Calculated properties

PBE0@PBE gives Rb3K3Au2O2 (space group P-4m2) (remark: doubtful: the step to a band edge, which was taken from another method's bands, may not hold here) a computed band gap E_g of 2.25 eV. DFT-PBEsol gives Tl2CsScF6 (space group I4/m) an average volume per atom of 19.8 Å^3/atom. optB88-vdW gives SnCdS2 (space group P-6m2) an E_form of -0.44 eV per atom. DFT-PBE predicts that hafnium carbide (space group P63mc) has an average volume per atom of 15.9 Å^3/atom. DFT-PBEsol gives Ba3HfTiO7 (space group I4mm) (at the lattice parameters of Sr3HfTiO7) a computed smallest direct gap of 2.027 eV. DFT-r2SCAN gives ellisite (Tl3AsS3) (pressurized to 6 GPa) an average volume per atom of 23.4 Å^3/atom. Experimentally, Tl3AsS3 (R3m) at ambient pressure has a volume of 26.41 Å³/atom (diffraction). DFT-PBE gives a sheet of W2Se3Te (+2.25% uniaxial strain in its plane, at right angles to a shortest lattice vector) a cell parameter a of 3.367 Å, a b-axis length of 5.973 Å, an average nearest-neighbor distance of 2.584 Å, a thickness d from the bottommost to the topmost atom of 3.546 Å, a shortest center-to-vertex distance in the W coordination polyhedron of 2.552 Å and a first-shell W bond distance (max.) of 2.749 Å. PBE0@PBE predicts that Mg3ZnTe4 (space group P-43m) (biaxial ε_∥ = -2%, (111) plane) has a computed band gap E_g of 3.28 eV. DFT-PBEsol gives strontium stannate (space group Imma) (remark: doubtful) a hole effective mass (harmonic mean over directions) of 1.633 m0. r²SCAN+D3(BJ) predicts that Al2SeS (space group P3m1) (biaxial ε_∥ = +1.5%, (0001) plane) has an out-of-plane strain normal to (0001) of -0.847 %. DFT-PBEsol predicts that a sheet of InSbSeTe2 (remark: doubtful) has a CBM depth below vacuum of 4.32 eV. SevenNet-0 (machine-learned potential) predicts that orthorhombic NiGe (space group Pnma) (+1% biaxial strain in the (001) plane) has an average volume per atom of 13.7 Å^3/atom. In experiments on unstrained NiGe (Pnma), the volume is 13.40 Å³/atom (diffraction). DFT-PBE predicts that LiMn2S4 (space group Fd-3m) (remark: doubtful) has a DOS within ~0.4 eV of E_F of 0.477 states/eV per atom and a spin polarization near E_F of -74.57 %. PET-MAD-S 1.6 (machine-learned potential) predicts that AuZn2 (space group Fm-3m) has an average volume per atom of 18.5 Å^3/atom. DFT-PBEsol predicts that tungsten diarsenide (space group I4/mmm) has an E_form of 0.18 eV per atom. DFT-PBEsol predicts that a freestanding sheet of thallium gallium disulfide (remark: without LO-TO splitting) has a highest-frequency Γ mode without LO–TO splitting of 312 cm-1.